Simulation summary

formula	symmetry	system	theory	remark	highest zone-center phonon frequency [cm⁻¹]	observed
Zr$_2$Ta$_2$SiGe	Imma	-1% biaxial strain in the (001) plane	GGA-PBEsol	without LO-TO splitting	352	-
Pb$_3$SnTe$_4$ (lead tin telluride)	C2/m	-	GAM	without LO-TO splitting	94	Sn0.25Pb0.75Te (alloy, Fm-3m): highest zone-centre phonon = 35.7 cm⁻¹ (film, 300 K, infrared reflectivity)
YCuGa$_5$ intermetallic	P4/mmm	-	MACE-MPA-0 (machine-learned potential)	without LO-TO splitting	213	-
PtPd$_2$ intermetallic	P$\bar{3}$m1	+3% biaxial strain in the (0001) plane, other dimensions held	r²SCAN	without LO-TO splitting	174	-
InAl$_4$P$_5$ (indium aluminum phosphide)	I$\bar{4}$	-	PET-OMAD-S (machine-learned potential)	without LO-TO splitting	431	-
antiperovskite Sr$_3$SnO	Pm$\bar{3}$m	-0.8% uniaxial strain along [001]	MACE-MPA-0+D3(BJ) (machine-learned potential)	without LO-TO splitting	247	-
Ti$_2$ZnN (titanium zinc nitride)	P6$_3$/mmc	+2% biaxial strain in the (0001) plane	r²SCAN	without LO-TO splitting	582	-
Na2ZrO3	C2/c	-	r²SCAN+D3(BJ)	without LO-TO splitting	724	-
NbVFe intermetallic	Imma	-	PET-OMat-S (machine-learned potential)	without LO-TO splitting	361	-
PbZrO$_3$ (lead zirconium oxide)	R$\bar{3}$	-	r²SCAN	without LO-TO splitting	654	-
Ca$_4$Al$_3$GaAs$_4$O$_4$	P1	-	MACE-MPA-0 (machine-learned potential)	without LO-TO splitting	607	-
LiAuH$_2$ (lithium gold hydride)	R$\bar{3}$m	-2% uniaxial strain along [11-20]	LDA	without LO-TO splitting	2009	-
CaCoSn	P4/nmm	-	HSE	without LO-TO splitting	200	-
HfZr2Au	P4/mmm	-	GGA-PBEsol	without LO-TO splitting	175	-
VPd	P4/mmm	-	LDA	without LO-TO splitting	245	-
H$_5$NCl$_2$	Imm2	at 8 GPa	PET-OMat-S+D3(BJ) (machine-learned potential)	without LO-TO splitting	3213	-
LaMnSbO$_6$	P312	-2% biaxial strain in the (10-10) plane	GGA-PBEsol	without LO-TO splitting	685	-
Z-phase TaCrN	-	+1% biaxial strain in the (100) plane, other dimensions held	MACE-MPA-0 (machine-learned potential)	without LO-TO splitting	402	-
Rh$_2$Ni$_3$ intermetallic	Immm	-	r²SCAN	without LO-TO splitting	246	-
NaHI2	I4/mcm	-	GGA-PBEsol	without LO-TO splitting	896	-
HfPtSi (hafnium platinum silicide)	P$\bar{6}$2m	-	r²SCAN	without LO-TO splitting	385	-
BaSiSe$_3$	C2/m	-	r²SCAN+D4	without LO-TO splitting	472	-
beta-ZrSi	Cmcm	-	HSE	without LO-TO splitting	404	-
GePtS$_2$Se$_2$	Imm2	-	PET-OMat-S (machine-learned potential)	without LO-TO splitting	324	-
Mn2CoAl	F-43m	+0.5% uniaxial strain along [001]	GGA-PBEsol	doubtful; without LO-TO splitting	380	-
Hf$_2$WPd intermetallic	P4/mmm	+4.5% uniaxial strain along [110], other dimensions held	PET-OMat-S (machine-learned potential)	without LO-TO splitting	161	-
LaSc$_2$Cu intermetallic	P4mm	on the lattice of LaY2Cu	SevenNet-l3i5 (machine-learned potential)	without LO-TO splitting	171	-
scheelite-type BaWO4	I41/a	+1% biaxial strain in the (001) plane	GGA-PBEsol	without LO-TO splitting	916	unstrained BaWO4 (scheelite, I41/a): highest zone-centre phonon = 926 cm⁻¹ (single crystal, 300 K, Raman scattering)
Rb$_2$Li$_2$ThO$_4$ (rubidium lithium thorium oxide)	C2/m	+2.25% biaxial strain in the (010) plane, other dimensions held	r²SCAN	without LO-TO splitting	555	-
La$_2$PdZnAs$_2$O$_2$	P$\bar{4}$m2	+0.8% uniaxial strain along [100]	r²SCAN	without LO-TO splitting	415	-
SrFe$_2$SiP	I4mm	on the lattice of CaFe2SiP	MACE-MPA-0 (machine-learned potential)	without LO-TO splitting	389	-
ZrRh2Li	P4/mmm	+1.2% shear strain between [110] and [001]	HSE	without LO-TO splitting	451	-